Calculations on ε-cobalt [P4132] (under biaxial strain of -1.2% in the (001) plane) with PBEsol yield a mean atomic volume of 10.5 Å³ per atom. As measured, unstrained Co (Fm-3m) has a volume of 11.13 Å³/atom (291 K, diffraction).
Calculations on Fe3Ge [Fm-3m] with WC yield a mean atomic volume of 11.3 Å³ per atom. When Fe3Ge (P63/mmc) is measured, the volume is 12.21 Å³/atom (diffraction).
Calculations on KTlCdSnTe4 [I222] with PBEsol+D3 yield a mean atomic volume of 31.3 Å³ per atom.
With GFN1-xTB (tight binding), we obtain for SnGe14Si [P3m1] a mean atomic volume of 24.6 Å³ per atom.
With PBEsol, we obtain for HfGe3O8 [P-1] (P-1 order with 41% unlike pairs) a mean atomic volume of 10.0 Å³ per atom.
With r2SCAN+D3(BJ), we obtain for C24H20Si [P-421c] a mean atomic volume of 9.4 Å³ per atom. In experiments on it, the volume is 10.29 Å³/atom (293 K, diffraction).
With PBEsol, we obtain for HfTaTi2O8 [C2/m] a mean atomic volume of 11.3 Å³ per atom.
With HSE06+D3, we obtain for C7H6FN3O4S2 [P1] (+2.4% biaxial strain in the (001) plane) a mean atomic volume of 11.4 Å³ per atom.
Calculations on Al2Ga2S5Se [C2] with PBEsol yield a mean atomic volume of 18.1 Å³ per atom.
With PBEsol, we obtain for LiHg2TlO4 [I-42m] a mean atomic volume of 15.6 Å³ per atom.
Calculations on Sn4SeS3 [Pm] (under biaxial strain of -1.2% in the (010) plane) with PBEsol yield a mean atomic volume of 23.5 Å³ per atom.
Calculations on Ba2Ca2Hg4BiSb3 [Cm] with PBEsol yield a mean atomic volume of 29.7 Å³ per atom.
With r2SCAN-L, we obtain for PtCu3Al6 [P3m1] a mean atomic volume of 15.0 Å³ per atom.
With MACE-MPA-0 (machine-learned potential), we obtain for NiAuSn [I4/mmm] a mean atomic volume of 17.8 Å³ per atom.
Calculations on Pt2Se3 [R-3m] (under biaxial strain of -1% in the (0001) plane) with BEEF-vdW yield a mean atomic volume of 21.8 Å³ per atom.
With vdW-DF3-opt1, we obtain for GeSc2HfO6 [P-6m2] a mean atomic volume of 12.5 Å³ per atom.
With SG4, we obtain for LuHfIn [P4/nmm] a mean atomic volume of 24.4 Å³ per atom.
With HSEsol, we obtain for ScPt6Zn [P4/mmm] a mean atomic volume of 14.8 Å³ per atom.
Calculations on In3GaAs2Sb2 [Pmm2] (+0.5% strain applied along the [010] axis) with PET-OMat-S (machine-learned potential) yield a mean atomic volume of 31.5 Å³ per atom.
Calculations on LiSrHfNbO6 [F-43m] with SCAN yield a mean atomic volume of 12.9 Å³ per atom.
With LDA, we obtain for Ga4PAsSb2 [Amm2] (at 1 GPa) a mean atomic volume of 24.1 Å³ per atom.
Calculations on Ta8Cr [I4/mmm] with r2SCAN yield a mean atomic volume of 17.3 Å³ per atom.
With r2SCAN, we obtain for Sc6Sn2C [P-3m1] a mean atomic volume of 20.8 Å³ per atom.
Calculations on V2PtPdGa2 [P-6m2] with PBEsol (remark: not the ground state; doubtful) yield a mean atomic volume of 14.0 Å³ per atom.
With PBEsol, we obtain for ScMn2P2 [I4/mmm] a mean atomic volume of 12.9 Å³ per atom.
Calculations on Ba2Sr4TiO8 [I4/mmm] with r2SCAN yield a mean atomic volume of 18.1 Å³ per atom.
With HSE06+D3, we obtain for C18H12 [C2/c] (at 2 GPa) a mean atomic volume of 8.4 Å³ per atom. In the lab, C18H12 (C2/c) at ambient pressure shows a volume of 9.49 Å³/atom (125 K, diffraction).
Calculations on NbCo6Ti5 [Cmmm] (at 4 GPa) with PBEsol yield a mean atomic volume of 12.6 Å³ per atom.
With r2SCAN, we obtain for CuIn2Bi [R3m] (at 3 GPa) a mean atomic volume of 23.5 Å³ per atom.
Calculations on K2LiRhF6 [Fm-3m] with r2SCAN yield a mean atomic volume of 12.8 Å³ per atom.
Calculations on Zn7S2Se2Te3 [R3m] with r2SCAN yield a mean atomic volume of 24.2 Å³ per atom.
Calculations on Rb2InBiI6 [R3] with r2SCAN yield a mean atomic volume of 48.8 Å³ per atom.